Computed values

| Compound | Symmetry | experiment | Theory | Remark | V/N [Å3/atom] |
|---|---|---|---|---|---|
| trigonal Ba5Ta3NbO15 | P3m1 | - | PBEsol | - | 14 |
| hexagonal BaMn3As3 | P63/m | - | MACE-MPA-0 (machine-learned potential) | - | 20 |
| orthorhombic Sc3Hf4Zr4 | Immm | - | r2SCAN | - | 23 |
| Nb4Mn4Ru4AlGa3 | P-43m | - | MACE-MPA-0 (machine-learned potential) | - | 15 |
| CuAgRhI6 | R3 | - | rVV10 | - | 31 |
| monoclinic ordered Cd0.5Hg0.5Se0.25S0.75 | Cm | - | SevenNet-0+D3(BJ) (machine-learned potential) | - | 27 |
| tetragonal Hf4MoPd3 | P4/mmm | - | PBEsol | - | 18 |
| trigonal SrGaSiH | P3m1 | volume = 19.00 Å³/atom (diffraction) | PBEsol | - | 18 |
| Cu3AgCd2I8 | C2 | - | PBEsol | - | 33 |
| Pt2Al | Pnma | - | LDA | - | 14 |
| orthorhombic MgNi5P2 | Immm | - | HSE06 | - | 12 |
| tetragonal AgSn4 | P4/nbm | - | r2SCAN | - | 26 |
| tetragonal Ti2CuAu3 | P4mm | - | PBEsol | - | 16 |
| KAg3Cl5F | Amm2 | - | PET-MAD-S 1.6 (machine-learned potential) | - | 24 |
| YGaI4 | C2/m | - | LDA | - | 37 |
| tetragonal Pd2CuIn | I4/mmm | - | r2SCAN | - | 15 |
| orthorhombic AgAuCu4I4Br4 | Imm2 | - | PET-OMat-S (machine-learned potential) | - | 30 |
| monoclinic SbAsSe | C2/m | - | rev-vdW-DF2 | - | 27 |
| monoclinic B5As3Sb2 | C2 | - | r²SCAN+D3(BJ) | - | 15 |
| orthorhombic Hf6MnZn5 | Immm | - | PBEsol | - | 17 |
| monoclinic AlGa2Si3P3 | Cm | - | r2SCAN | - | 20 |
| triclinic Ta2NbMo3Co15Pt3 | P1 | - | r2SCAN | doubtful | 12 |
| orthorhombic BeCdSe2 | Pmc21 | - | HSE06 | - | 22 |
| tetragonal ZrCuGeAs | P4/nmm | - | PBEsol | - | 16 |